Calculated properties

Nb3Al5 in Cmmm | DFT-PBEsol | atomic volume: 16.1 Å3/atom
Mg$_{2}$Cd$_{3}$SeS$_{4}$ in Cm, #8 | DFT (LDA) | atomic volume: 23.8 Å3/atom
Sr2Ag3In in Cm | DFT-r2SCAN | minimum distance from Ag to its nearest neighbors: 2.828 Å | longest Ag–X distance (X = first-shell neighbor): 3.612 Å
α-PbO2-type SnO2 in Pbcn, +5.4% shear strain between [010] and [100] | DFT-PBEsol (remark: without LO-TO splitting) | highest optical phonon frequency at Γ: 723 cm⁻¹; vs experiment: unstrained SnO2 (rutile, P42/mnm): highest zone-centre phonon 776 cm⁻¹ (B2g Raman)
ScInO$_{3}$ in R$\bar{3}$, #148 | DFT-HSE06 | theoretical bandgap: 4.88 eV
BaTiV$_{2}$O$_{8}$ in C2/m, #12 | DFT-PBEsol | lowest zone-center optical phonon frequency (negative if imaginary): 26.06 cm⁻¹ | direction-averaged optical dielectric constant: 4.527 | zero-frequency electronic refractive index (directional average): 2.128
Sn$_{2}$As$_{2}$Te$_{5}$ in P$\bar{3}$m1, #164, -1% (0001) biaxial strain | DFT (LDA) | strain energy: 1.533 meV atom⁻¹ | mean in-plane normal stress in the tension-positive convention: -0.868 GPa
CdGa$_{2}$O$_{4}$ in Fd$\bar{3}$m, #227, constrained to the ZnGa$_{2}$O$_{4}$ lattice | HSE03 | theoretical bandgap: 3.82 eV; vs experiment: unstrained CdGa2O4 (Fd-3m): band gap 3.5 eV (powder, diffuse reflectance)